Calculated properties

Bi5Sb3 [R3m] by PET-OMAD-S (machine-learned potential) -> B_0 37 GPa
gallium selenide, 2D form, using the GaTe cell parameters by PBEsol -> average nearest-neighbour interatomic distance 2.486 Å, distance between the outermost atomic planes 5.009 Å, average Se-site bond length (3 nearest neighbors) 2.539 Å
ordered Ga0.5Al0.5P0.5As0.5 [Pmm2], under uniaxial strain of -0.8% in the [010] direction by rSCAN -> electron effective mass 0.33 mₑ
aluminum niobate [P-42_1m] by PBE (remark: doubtful: it includes the strain energy of another functional's geometry) -> ΔH_f -2.7 eV per atom
Bi2Te2S, sheet, +2% biaxial strain in its plane by PBE0@PBE -> ionisation energy 6.3 eV
hexagonal sodium antimonide [P6_3/mmc], under uniaxial strain of +3% in the [1-100] direction by HSE06@PBE -> calculated E_g^dir 0.955 eV [lab value: Na3Sb (hexagonal, P63/mmc): band gap 1.1 eV (n-type photocathode)]
ordered AlAs0.4Sb0.6 [I-4m2], (001) biaxial strain, ε = +1% by PBEsol -> lowest zone-centre optic mode frequency (negative when imaginary) 53.58 cm^-1
InBiPBr, sheet, +4% biaxial strain in its plane by LDA (remark: doubtful) -> conduction band minimum below the vacuum level 5.3 eV
FeCo2Ni [I4/mmm] by SevenNet-l3i5 (machine-learned potential) -> B_0 205 GPa
NbWV2O8 [P2/m] by MACE-MPA-0 (machine-learned potential) (remark: doubtful: it relaxed to a cell whose proportions differ from the given one's by over 8%) -> Voigt–Reuss–Hill shear modulus 68.22 GPa, Hill-averaged Young's modulus 181.2 GPa
rock-salt magnesium telluride by PBEsol -> energy relative to zinc blende -3.02 meV atom⁻¹
HfZr2GeO8 [P-4m2] by PBE -> ΔH_f -2.9 eV per atom
Sc2AsPO8 [I-4m2], -0.75% biaxial strain in the (001) plane by r2SCAN -> electron effective mass 0.89 mₑ
Ca3SnSe4 [Pmmm] by PBEsol (remark: doubtful) -> electron effective mass 0.15 mₑ
BiSbN2Cl2 [Cmmm] by PBE (remark: doubtful) -> mean density of states in a window of roughly ±0.2 eV centred on E_F 0.278 states/eV per atom
SnGeSiO6 [P2] by SevenNet-l3i5 (machine-learned potential) -> ΔH_f -1.9 eV per atom
ordered Hf0.5Zr1.5NbN3 [P3m1], (0001) biaxial strain, ε = +1% by PBEsol (remark: doubtful) -> elastic strain energy 3.223 meV atom⁻¹
ordered Ti0.5Zr0.5S2 [P3m1], under uniaxial strain of +1.5% in the [11-20] direction by PET-MAD-S 1.6+D3(BJ) (machine-learned potential) -> lowest zone-centre optic mode frequency (negative when imaginary) 23.68 cm^-1
Se5S [P1], under uniaxial strain of -1% in the [001] direction by HSE06@PBE -> calculated E_g^dir 1.959 eV
TiCrAlC [P-3m1], P3m1-ordered, unlike-pair fraction 17% by MACE-MPA-0 (machine-learned potential) -> Voigt–Reuss–Hill shear modulus 99.53 GPa, Hill-averaged Young's modulus 245.1 GPa, highest Γ-point phonon frequency of the simulation cell 611.3 cm^-1, ΔE vs. P63mc order 34.57 meV atom⁻¹, Poisson's ratio (Hill) 0.231, longitudinal wave velocity of the polycrystalline aggregate 7.824 km s⁻¹
ordered AlAs0.5P0.5 [P-4m2], +3% [001] uniaxial strain, lateral dimensions fixed by LDA -> average nearest-neighbour interatomic distance 2.406 Å, shortest P–X distance (X in the first shell) 2.392 Å, maximum first-shell bond length around phosphorus 2.392 Å
BaK2S2 [P-3m1], +1% [11-20] uniaxial strain, lateral dimensions fixed by PBEsol -> electron effective mass 0.32 mₑ
MnCd [Pm-3m] by r2SCAN (remark: not the ground state) -> volume 18 A^3/atom
LiTaO3 [R-3c], at 16 GPa by r2SCAN -> volume 10 A^3/atom [lab value: LiTaO3 (R3c) at ambient pressure: volume 10.56 Å³/atom (diffraction)]